DFT results

Calculations on rock-salt SrS (space group Fm-3m) (+2% uniaxial strain along [001]) with WC yield a lowest optical phonon frequency at Γ (imaginary shown as negative) of 165.5 cm⁻¹.

Calculations on 2H-tin disulfide (uniaxial strain ε = -1.2% along [1-100]) with PBE+D3(BJ) yield a lowest optical phonon frequency at Γ (imaginary shown as negative) of 199.5 cm⁻¹ and a direction-averaged optical dielectric constant of 8.056. In the lab, unstrained SnS2 (P-3m1) shows an electronic permittivity of 5.7 (along c).